Simulation summary

| Crystal | Symmetry | Case | Functional | Remark | Calculated energy gap [eV] | measured |
|---|---|---|---|---|---|---|
| BeZnSn2As4 | I-4, tetragonal | - | BEEF-vdW | - | 0.20 | - |
| LiTlCl2 | Cmcm, orthorhombic | -3% biaxial strain parallel to (010) | DFT (PBEsol) | - | 2.99 | - |
| Cd2Mg5O7 | R3m | - | optB86b-vdW | - | 1.09 | - |
| Cs2HfF6 | P-3m1, trigonal | - | hybrid DFT (HSE06) | - | 9.37 | - |
| ordered Ga0.5Al0.5BN2 | R3m, rhombohedral | -1% biaxial strain parallel to (0001) | hybrid DFT (HSE06) | - | 3.89 | - |
| Al2B5N6P | R3m, rhombohedral | - | rev-vdW-DF2 | - | 0.00 | - |
| CdHgZn5O7 | R3m, rhombohedral | - | CAM-B3LYP | - | 3.86 | - |
| CaH2 | Fm-3m, cubic | - | MS2 | - | 0.71 | - |
| PSeCl | P3m1 | on the lattice of AsSeCl | HSE06+D3 | - | 1.36 | - |
| Ba3In2Zn | P4/mmm, tetragonal | - | DFT (PBEsol) | - | 0.00 | - |
| Ga6Se5S | P3m1, trigonal | under 1.5 GPa pressure | HSE06+D3(BJ) | - | 1.59 | - |
| Mg3ZnO4 | P3m1 | +2% uniaxial strain along [0001], other dimensions held | PBEsol0 | - | 4.36 | - |
| In3PAsBi | Imm2 | - | r²SCAN+D3(BJ)-ATM+SOC | - | 0.00 | - |
| Pb2Fe2OS2F2 | I4/mmm, tetragonal | -3% biaxial strain parallel to (001) | HISS | doubtful | 2.22 | - |
| SrLaNS | R3m, rhombohedral | - | DFT (LDA) | - | 1.46 | - |
| ordered AgIn0.5Ga0.5Se2 | I-4, tetragonal | - | hybrid DFT (HSE06) | - | 1.16 | AgIn0.5Ga0.5Se2 (alloy, I-42d): band gap = 1.4 eV (optical transmission edge) |
| normal spinel MgAl2O4 | - | - | HISS | - | 8.37 | - |
| fluorite-type SrF2 | - | sheared by +4.5% between the [001] and [110] axes | WC | - | 6.94 | - |
| RbNa2H3 | Immm | - | DD-RSH-CAM+SOC | - | 5.66 | - |
| layered LiRhO2 | R-3m, rhombohedral | - | ωB97X | - | 8.78 | - |
| YNbO4 | I41/amd, tetragonal | sheared by +4.5% between the [100] and [001] axes | hybrid DFT (HSE06) | - | 5.64 | unstrained YNbO4 (C2/c): band gap = 4.1 eV (powder, absorption edge and luminescence excitation) |
| HfSSe | Pnma, orthorhombic | - | hybrid DFT (HSE06) | - | 1.58 | - |
| LaTi2Ni | P4/mmm, tetragonal | in the unit cell of LaSc2Ni | vdW-DF-cx | - | 0.00 | - |
| TiPdGe | P-62m, hexagonal | under uniaxial strain of -0.5% in the [11-20] direction | DFT (r2SCAN) | - | 0.00 | - |
| Sc2Hf2BiSb | I4mm, tetragonal | - | hybrid DFT (HSE06) | - | 0.00 | - |
| ordered BaHf0.5Zr0.5O3 | P4/mmm, tetragonal | ε_biax = -2.4% in the (001) plane, all other strains zero | DD-RSH-CAM | - | 6.00 | - |
| PbSi3 | P-4m2, tetragonal | - | SCAN | - | 0.00 | - |
| TiF | R-3m | at 6 GPa | HISS | - | 0.00 | - |
| Mg2AsPSe6 | R3, rhombohedral | - | DD-RSH-CAM | - | 2.97 | - |
| ZrHfIr6 | P4/mmm | - | DFT (r2SCAN) | - | 0.00 | - |
| B1 PbSe | - | sheared by +1.5% between the [110] and [001] axes | hybrid DFT (HSE06) | - | 0.68 | unstrained PbSe (cubic, Fm-3m): band gap = 0.28 eV |
| β-Bi2Ti4O11 | - | under uniaxial strain of -0.5% in the [010] direction | HSE12 | - | 4.02 | unstrained Bi2Ti4O11 (monoclinic, C2/c): optical gap = 3.24 eV (powder, UV-Vis diffuse reflectance) |